Computed values

InPO4 (space group P3121) by MACE-MPA-0 (machine-learned potential) → V/N 15.5 Å³/atom [experimental value: InPO4 (Cmcm): volume = 11.75 Å³/atom (diffraction)]
IrCuAl4 (space group P4/mmm, tetragonal) by PW91 (remark: doubtful: it includes the strain energy of another functional's geometry) → ΔEf -0.37 eV/atom
In4AlBN6 (space group P3m1) by r²SCAN → conduction-band effective mass 0.09 m_0
NbMo3S7Se (space group Pm, monoclinic), (001) in-plane biaxial strain of +3%, no out-of-plane cell relaxation by GFN1-xTB (tight binding) (remark: doubtful: it relaxed to a cell whose proportions differ from the given one's by over 8%) → electronic density of states near the Fermi level (within about 0.4 eV) 0.456 states/eV per atom, strain energy Es 16.50 meV per atom, mean in-plane stress σ∥ (positive = tensile) 4.588 GPa